First-principles data

[GGA-PBEsol] RuCoSi2 (P21, monoclinic), -3% (001) biaxial strain, out-of-plane dimension fixed: largest atomic spin magnetic moment = 0.000 Bohr magnetons, energy relative to the unstrained structure = 36.73 meV per atom, average in-plane stress (tensile positive) = -18.42 GPa
[r2SCAN meta-GGA] CoCrNiO4 (Imma): largest atomic spin magnetic moment = 2.830 Bohr magnetons
[DFT-LDA] NaFeAsO4 (Pnma, orthorhombic) (remark: not the ground state): largest atomic spin magnetic moment = 3.559 Bohr magnetons
[WC] HgMn2O4 (C2/c): largest atomic spin magnetic moment = 3.595 Bohr magnetons
[r2SCAN meta-GGA] RbNa2Ni3F9 (P63/mmc, hexagonal): largest atomic spin magnetic moment = 1.730 Bohr magnetons
[GGA-PBE] V6Mo6Fe (R-3m): largest atomic spin magnetic moment = 0.970 Bohr magnetons
[r2SCAN meta-GGA] Sr4VOsO8 (Cmmm): largest atomic spin magnetic moment = 1.170 Bohr magnetons
[DFT-LDA] Ce2SnS5 (Pbam, orthorhombic), (100) plane strained biaxially by +0.5%: largest atomic spin magnetic moment = 0.618 Bohr magnetons, energy relative to the unstrained structure = 0.402 meV per atom, average in-plane stress (tensile positive) = 0.805 GPa [measured: unstrained Ce2SnS5 (Pbam): ordered moment 1.15 μB (for Ce, in the basal plane, 1.8 K, SQUID magnetometry)]
[GGA-PBE] LuCoSn4 (Cmmm, orthorhombic): largest atomic spin magnetic moment = 0.000 Bohr magnetons
[HSE06 hybrid DFT] manganese(II) selenide (Fm-3m, cubic) (remark: not the ground state): largest atomic spin magnetic moment = 4.509 Bohr magnetons
[r2SCAN meta-GGA] CdMnZnSe3 (Imm2, orthorhombic) (remark: not the ground state): largest atomic spin magnetic moment = 4.298 Bohr magnetons
[r2SCAN meta-GGA] Cd2MnSeTe2 (Imm2), -3% biaxial strain in the (001) plane, other dimensions held: largest atomic spin magnetic moment = 4.253 Bohr magnetons
[r2SCAN meta-GGA] BaMn2F8 (I422, tetragonal): largest atomic spin magnetic moment = 3.750 Bohr magnetons
[r2SCAN meta-GGA] monoclinic cupric fluoride, -4.5% uniaxial deformation along [001] (remark: not the ground state): largest atomic spin magnetic moment = 0.785 Bohr magnetons [measured: CuF2 (P21/c): ordered moment 0.75 μB (for Cu, at 1.9 K, by neutron diffraction, on a powder)]
[r2SCAN meta-GGA] MgCo4O5 (P3m1, trigonal): largest atomic spin magnetic moment = 2.630 Bohr magnetons
[r2SCAN+rVV10] TiV2NbO8 (Cmm2, orthorhombic), [001]–[100] shear strain: +4.5%: largest atomic spin magnetic moment = 1.506 Bohr magnetons